First-principles data

At the optB88-vdW level, monoclinic MgZnPb$_2$Br$_8$ (C2/m) (-4.5% strain applied along the [010] axis) (remark: without LO-TO splitting) shows a highest optical phonon frequency at Γ of 265 1/cm. At the GGA-PBEsol level, Na2LaBiS4 (P2/m) (+0.5% uniaxial strain along [100]) (remark: without LO-TO splitting) shows a highest optical phonon frequency at Γ of 258 1/cm. At the r²SCAN level, hexagonal CsPbCO$_3$F (P-6m2) ((0001) biaxial strain, ε = +1%) (remark: without LO-TO splitting) shows a highest optical phonon frequency at Γ of 1419 1/cm. When unstrained CsPbCO3F (P-6m2) is measured, the highest zone-centre phonon is 1407 cm⁻¹ (vibrational spectroscopy). According to PET-OMAD-S (machine-learned potential), hexagonal TiMoN$_2$ (P-6) (remark: without LO-TO splitting) has a highest optical phonon frequency at Γ of 700 1/cm. According to PET-MAD-S 1.6 (machine-learned potential), orthorhombic Ta$_5$TiN$_6$ (Imm2) (remark: without LO-TO splitting) has a highest optical phonon frequency at Γ of 726 1/cm. According to GGA-PBEsol, tetragonal LaNiAl$_3$ (I-4m2) (in the LaNiGa$_3$ lattice) (remark: without LO-TO splitting) has a highest optical phonon frequency at Γ of 429 1/cm. According to GGA-PBEsol, hexagonal ScInS$_2$ (P6$_3$/mmc) ((0001)-plane biaxial strain: -4.5%, cell clamped out of plane) (remark: without LO-TO splitting) has a highest optical phonon frequency at Γ of 397 1/cm. According to r²SCAN, Al3GaSi2O10 (Pnn2) (remark: without LO-TO splitting) has a highest optical phonon frequency at Γ of 1094 1/cm. According to HSE06+D3(BJ), rhombohedral In$_4$Se$_3$S (R3m) ((0001) biaxial strain, ε = +1%) (remark: without LO-TO splitting) has a highest optical phonon frequency at Γ of 270 1/cm. According to r²SCAN, rhombohedral CuGaW$_2$O$_6$ (R3) ((0001)-plane biaxial strain: +1.6%, cell clamped out of plane) (remark: without LO-TO splitting) has a highest optical phonon frequency at Γ of 633 1/cm. At the PET-OMat-S (machine-learned potential) level, trigonal VTaCN (P31m) (remark: without LO-TO splitting) shows a highest optical phonon frequency at Γ of 752 1/cm. At the r²SCAN level, cubic spinel ZnGa$_2$O$_4$ (under uniaxial strain of -1.5% in the [111] direction, other dimensions fixed) (remark: without LO-TO splitting) shows a highest optical phonon frequency at Γ of 724 1/cm. In experiments on unstrained ZnGa2O4 (Fd-3m), the highest zone-centre phonon is 706 cm⁻¹ (powder, Raman). According to GGA-PBEsol, trigonal YHf$_2$N$_3$ (P-3m1) (-1% strain applied along the [0001] axis) (remark: without LO-TO splitting) has a highest optical phonon frequency at Γ of 539 1/cm. At the GGA-PBEsol level, monoclinic MgSn$_4$Se$_5$ (C2/m) (remark: without LO-TO splitting) shows a highest optical phonon frequency at Γ of 200 1/cm. At the r²SCAN level, monoclinic Na$_2$YBiTe$_4$ (P2/m) (remark: without LO-TO splitting) shows a highest optical phonon frequency at Γ of 173 1/cm. According to HSEsol, Zn3Al (I4/mmm) (remark: without LO-TO splitting) has a highest optical phonon frequency at Γ of 239 1/cm.